DFT results

compound	space group	method	remark	result	experiment
monoclinic bismuth oxide Bi3O5	C2/m, #12	r2SCAN meta-GGA	-	daylight through a 10 nm film 85 %; width of hyperbolic range 0.99 eV; mean interband ε2 from 800 to 2500 nm 0.10	-
Tl4Cu3F10	I4/mmm	HSE06 hybrid DFT	-	calculated band gap 0.00 eV	-
CaAg5Ga7	Imm2	r2SCAN meta-GGA	-	mean Bader charge (Ca) 1.40 e; mean Bader charge (Ag) -0.32 e; mean Bader charge (Ga) 0.03 e	-
hexagonal thallium thorium fluoride Tl2ThF6	P-62m, #189	r2SCAN meta-GGA	-	energy of formation -3.35 eV per atom	-
tetragonal intermetallic ZrRhPtZn	I-4m2, #119	r2SCAN meta-GGA	-	mean interband ε2 from 800 to 2500 nm 20	-
monoclinic PbCH5SBr3	Pm, #6	r2SCAN meta-GGA	-	mean Bader charge (Pb) 1.21 e; mean Bader charge (C) -0.16 e; mean Bader charge (H) 0.12 e; mean Bader charge (S) 0.31 e; mean Bader charge (Br) -0.65 e	-
BaCu4Sb2	R-3m	r2SCAN meta-GGA	-	permittivity at 633 nm (ε1) 9.8; permittivity at 633 nm (ε2) 16	-
monoclinic intermetallic Y2Ni7Zn3	P2/m, #10	r2SCAN meta-GGA	-	mean Bader charge (Y) 1.71 e; mean Bader charge (Ni) -0.46 e; mean Bader charge (Zn) -0.07 e	-
rhombohedral rubidium gold chloride RbAuCl2	R-3m, #166	r2SCAN+rVV10	-	electron density of states mass 0.78 m_e; effective density of conduction states at 300 K 1.7e+19 per cm³; distance to the next conduction band 2.91 eV; hole mass 4.0 m_e; hole density of states mass 8.0 m_e; effective density of valence states at 300 K 5.7e+20 per cm³	-
rhombohedral ordered Hf0.5Zr0.5N	R-3m, #166	r2SCAN meta-GGA	-	nearest neighbours (Hf–N) 2.24 Å; nearest neighbours (Zr–N) 2.31 Å	-
orthorhombic calcium iridium silicide Ca2IrSi	Amm2, #38	r2SCAN meta-GGA	-	mean Bader charge (Ca) 1.37 e; mean Bader charge (Ir) -2.64 e; mean Bader charge (Si) -0.09 e	-
Ba6RuAu	R-3	r2SCAN meta-GGA	metallic, and in good metals electrons carry most of the heat	bulk over shear modulus 1.73; longitudinal sound speed 2.19 km/s; transverse sound speed 1.25 km/s; mean sound speed 1.39 km/s; Debye temperature 113 K; minimum lattice thermal conductivity 0.19 W/(m K)	-
monoclinic strontium zirconium fluoride SrZr2F10	C2/c, #15	r2SCAN meta-GGA	-	electrons per atom (filled shells, Zr 4d) 1.5; band centre from the valence band top (filled shells, Zr 4d) -2.78 eV; electrons per atom (filled shells, F 2p) 5.6; band centre from the valence band top (filled shells, F 2p) -1.59 eV	-
YTi2Pt2In3	Amm2	r2SCAN meta-GGA	-	unscreened plasma energy of free electrons 3.18 eV; least unscreened plasma energy over polarisations 1.94 eV; lowest plasmon 12.98 eV; sunlight absorbed by an opaque piece 40 %; daylight through a 10 nm film 18 %; width of hyperbolic range 0.09 eV	-
trigonal lead chromium plutonium oxide PbCrPuO6	P-31c, #163	r2SCAN shifted to the HSE06 gap	-	calculated onset above band gap 0.05 eV; onset of direct absorption at 10 per μm 1.85 eV; direct absorption at 589 nm 35 per μm; efficiency of an ideal solar cell 0.5 μm thick by direct absorption 26.6 %	-
LaNi2P2	P4/nmm	r2SCAN meta-GGA	-	volume 15.4 Å³ per atom	LaNi2P2 (I4/mmm): volume = 15.47 Å³/atom (diffraction)